DFT results

Formula, Symmetry, Case, Theory, Result, measured
NiCu4Al8, R-3m, -, r2SCAN meta-GGA, ρ 4.61 g/cc; decomposition energy (negative if stable) 14 meV per atom; cohesive energy of the solid 4.06 eV atom⁻¹; D(EF) 0.19 per eV per atom, -
CsGe2 (cesium germanide), P63/mmc, -, r2SCAN meta-GGA, ρ 4.91 g/cc; cohesive energy of the solid 2.96 eV atom⁻¹; D(EF) 0.34 per eV per atom, -
LuLiSi2N4, Pc, -, HSE06 hybrid DFT, calculated bandgap 5.15 eV, -
InSe (indium selenide), P21/c, -, vdW-DF3-opt2, formation energy from the elements -0.41 eV atom⁻¹, "InSe (phase not stated): formation enthalpy -118 kJ/mol, or -0.6115 eV/atom (powder, 298.15 K, uncertainty 13 kJ/mol, auxiliary data not documented, oxygen combustion calorimetry)"
K2FeO4, P-3m1, -, r2SCAN+U, max. atomic moment 1.42 μB; saturation magnetic polarisation Js 0.00 T; energetic preference for ferromagnetism over the lowest-lying alternative ordering -1 meV per magnetic atom, -
Na2C3O7, P21, -, r2SCAN meta-GGA, calculated minimum vertical gap between the valence and conduction bands 5.24 eV, -
NaSi2N3, Cmc21, -, the RPA on formation and cohesion (on PBEsol's orbitals), RPA-calculated E_form -1.11 eV atom⁻¹; cohesive energy E_coh from ACFDT-RPA 5.13 eV atom⁻¹, -
TlSbAs2O6, P-3m1, -, HSE06 hybrid DFT, calculated minimum vertical gap between the valence and conduction bands 3.17 eV, -
Y2O3 (yttrium oxide), R-3c, compare: structure, DFT-LDA, DFT-LDA atomic volume 13.91 Å^3/atom; E_form calculated within the LDA -3.881 eV atom⁻¹, "Y2O3 (Ia-3): volume 14.89 Å³/atom (diffraction); Y2O3 (cubic, Ia-3): formation enthalpy -455.4 kcal/mol (298 K)"
Na3Bi, Fm-3m, -, HSE06 hybrid DFT, calculated bandgap 0.20 eV, "Na3Bi (bilayer (two triple layers), (001) oriented, P63/mmc): band gap 0.41 eV (few layers, film, 2 layers, 5 K, scanning tunnelling spectroscopy)"
LaZn3P3 (lanthanum zinc phosphide), R3m, -, r2SCAN+rVV10, calculated bandgap 0.32 eV, "LaZn3P3 (hexagonal ScAl3C3-type, P63/mmc): band gap 0.4 eV (powder, UV-Vis diffuse reflectance)"
CuReO4 (copper rhenium oxide), I-4, -, DFT (PBE), ρ 3.33 g/cc; decomposition energy (negative if stable) -59 meV per atom; cohesive energy of the solid 5.34 eV atom⁻¹, CuReO4 (phase not stated): density 5.7 g/cm³
LaYNi2O6, R3, -, r2SCAN+U, ρ 6.65 g/cc; decomposition energy (negative if stable) 27 meV per atom, -
intermetallic Zr3Nb6Ga, P4/mmm, -, DFT (PBE), ρ 7.75 g/cc; cohesive energy of the solid 6.39 eV atom⁻¹; D(EF) 1.44 per eV per atom, -
Cs2Zn3As3 (cesium zinc arsenide), P-62m, -, DFT (PBE), magnetization M 0.00 μ_B/atom, -
VF3, Im-3, -, r2SCAN meta-GGA, ρ 3.45 g/cc; decomposition energy (negative if stable) 12 meV per atom; cohesive energy of the solid 5.10 eV atom⁻¹, "VF3 (R-3c): density 3.363 g/cm³ (292 K), cohesive energy 5.09 eV per atom (heats of formation)"
MnCoB, P4/mbm, -, r2SCAN meta-GGA, formation energy from the elements -0.26 eV atom⁻¹, -
RbNiBr3 (rubidium nickel bromide), P63/mmc, -, r2SCAN meta-GGA, magnetization M 0.00 μ_B/atom, -
ScNbMoO7 (scandium niobium molybdenum oxide), R3, -, r2SCAN meta-GGA, magnetization M 0.00 μ_B/atom, -
CdPoO3, R-3, -, r2SCAN+rVV10, magnetization M 0.00 μ_B/atom, -
intermetallic LiRuAl2, Fm-3m, -, DFT (PBE), magnetization M 0.00 μ_B/atom, -
Sc2RuBeC2 (scandium ruthenium beryllium carbide), P4/mmm, -, "a learned potential, on a structure that the potential relaxed and DFT didn't", "volume of the MLFF-optimized structure without DFT optimization 12.95 Å^3/atom; E_f (MLIP energy and geometry, not DFT-relaxed) -0.356 eV atom⁻¹; ML-potential decomposition energy (negative if stable, structure relaxed by the potential and not by DFT) 194 meV per atom", -
Pb3HgBr6 (lead mercury bromide), P21/m, -, HSE06 hybrid DFT, calculated bandgap 2.87 eV, -
Rb2AgGaF6 (rubidium silver gallium fluoride), Fm-3m, -, TASK, calculated difference between the minimum direct gap and the fundamental gap with the TASK functional 0.00 eV, -
VTcCl6 (vanadium technetium chloride), P-31m, -, r2SCAN+U+rVV10, volume 23.8 Å^3/atom, -
CsTl4I5 (cesium thallium iodide), C2/m, -, DFT (PBE), volume 48.0 Å^3/atom, -
perovskite VMnO3, -, -, r2SCAN meta-GGA, ρ 4.77 g/cc; decomposition energy (negative if stable) 15 meV per atom; cohesive energy of the solid 5.67 eV atom⁻¹, -
Sr2NiFeO6, P4/mmm, -, r2SCAN meta-GGA, ρ 5.84 g/cc; decomposition energy (negative if stable) 71 meV per atom; cohesive energy of the solid 5.04 eV atom⁻¹; D(EF) 0.33 per eV per atom, -
KMnO4 (potassium manganese oxide), Pnma, -, r2SCAN meta-GGA, volume 15.7 Å^3/atom, volume 16.20 Å³/atom (diffraction)
Rb3Pt2Sc3S10, Cm, -, r2SCAN+rVV10, volume 24.8 Å^3/atom, -
Co2O5P, C2/c, -, r2SCAN+U, decomposition energy (negative if stable) 20 meV per atom, -
Cs4Cu4Fe3S8 (cesium copper iron sulfide), I222, -, r2SCAN meta-GGA, max. atomic moment 3.39 μB; saturation magnetic polarisation Js 0.11 T; energetic preference for ferromagnetism over the lowest-lying alternative ordering -142 meV per magnetic atom, -